{"formula": "MgHgSeTe", "sg": "R3m", "xc": "MACE-MPA-0 (machine-learned potential)", "mean atomic volume [Å3/atom]": 32.3}
{"formula": "wurtzite InN", "sg": "P63mc", "xc": "PBEsol", "mean atomic volume [Å3/atom]": 15.4, "lab value": "volume = 15.39 Å³/atom (diffraction)"}
{"formula": "SrLaGaO4", "sg": "I4mm", "case": "+1% uniaxial strain along [110]", "xc": "WC", "mean atomic volume [Å3/atom]": 13.4}
{"formula": "8H-carborundum", "case": "+1.6% equibiaxial strain in (10-10)", "xc": "PET-OMAD-S (machine-learned potential)", "mean atomic volume [Å3/atom]": 10.6, "lab value": "unstrained SiC (8-layer polytype, P63mc): volume = 10.34 Å³/atom (diffraction)"}
{"formula": "AlPd3Ti2I2", "sg": "I-4m2", "xc": "PBE+D3(BJ)", "mean atomic volume [Å3/atom]": 20.7}
{"formula": "RuLaBa2O6", "sg": "C2/m", "xc": "r2SCAN", "mean atomic volume [Å3/atom]": 15.7, "lab value": "RuLaBa2O6 (P-1): volume = 15.59 Å³/atom (diffraction)"}
{"formula": "indium(II) telluride (InTe)", "sg": "C2/m", "xc": "PBE+D3(BJ)", "mean atomic volume [Å3/atom]": 30.5, "lab value": "InTe (Fm-3m): volume = 29.22 Å³/atom (diffraction)"}
{"formula": "Sn4Ag2HfCa", "sg": "P4/mmm", "case": "-0.5% uniaxial strain parallel to [110]", "xc": "PET-OMat-S (machine-learned potential)", "mean atomic volume [Å3/atom]": 23.1}
{"formula": "GaAlNP", "sg": "P3m1", "xc": "PBE", "mean atomic volume [Å3/atom]": 15.9}
{"formula": "Ta2HfC2Si", "sg": "P3m1", "xc": "PBE", "mean atomic volume [Å3/atom]": 13.7}
{"formula": "hexagonal close-packed elemental thallium", "case": "-0.5% equibiaxial strain in (0001)", "xc": "PBEsol", "remark": "doubtful: the k-mesh, or the interpolation on it, may be too coarse", "mean atomic volume [Å3/atom]": 29.1, "lab value": "unstrained Tl (P63/mmc): volume = 28.57 Å³/atom (297 K, diffraction)"}
{"formula": "InBN2", "sg": "P3m1", "xc": "PBE", "mean atomic volume [Å3/atom]": 10.7}
{"formula": "CuCo3WTa", "sg": "R3m", "case": "-0.5% equibiaxial strain in (0001)", "xc": "PBE", "mean atomic volume [Å3/atom]": 12.5}
{"formula": "Cd5Ge3H", "sg": "I4/mcm", "xc": "PBE+D3(BJ)", "mean atomic volume [Å3/atom]": 19.8}
{"formula": "copper indium oxide (CuInO2)", "sg": "P4mm", "case": "at 8 GPa", "xc": "PBE+D4", "mean atomic volume [Å3/atom]": 11.3, "lab value": "CuInO2 (R-3m) at ambient pressure: volume = 13.60 Å³/atom (diffraction)"}
{"formula": "B2 NiAl", "sg": "Pm-3m", "xc": "r2SCAN", "mean atomic volume [Å3/atom]": 11.7, "lab value": "volume = 11.96 Å³/atom (diffraction)"}
{"formula": "hexagonal hafnium diboride", "xc": "SCAN", "mean atomic volume [Å3/atom]": 9.7, "lab value": "volume = 9.90 Å³/atom (diffraction)"}
{"formula": "MoWS2Se2", "sg": "P-6m2", "case": "-4.5% equibiaxial strain in (0001)", "xc": "GFN1-xTB (tight binding)", "mean atomic volume [Å3/atom]": 16.8}
{"formula": "Sn2GeC", "sg": "I2_12_12_1", "case": "+1.2% equibiaxial strain in (001)", "xc": "PBEsol", "mean atomic volume [Å3/atom]": 21.1}
{"formula": "orthorhombic dibarium silicate", "sg": "Pnma", "case": "at 3 GPa", "xc": "r2SCAN+D3(BJ)", "mean atomic volume [Å3/atom]": 15.3, "lab value": "Ba2SiO4 (Pnma) at ambient pressure: volume = 15.84 Å³/atom (diffraction)"}
{"formula": "WHfN2", "sg": "P4/mmm", "xc": "PET-OMat-S (machine-learned potential)", "mean atomic volume [Å3/atom]": 11.0}
{"formula": "Bi3Sr4", "sg": "I-43d", "case": "+2.4% uniaxial strain parallel to [111]", "xc": "PBEsol", "mean atomic volume [Å3/atom]": 36.4, "lab value": "unstrained Bi3Sr4 (I-43d): volume = 36.81 Å³/atom (diffraction)"}
{"formula": "NiPdFeMn", "sg": "P3m1", "xc": "PBEsol", "mean atomic volume [Å3/atom]": 11.4}
{"formula": "Hg6S5Se", "sg": "P-4m2", "xc": "rev-vdW-DF2", "mean atomic volume [Å3/atom]": 27.0}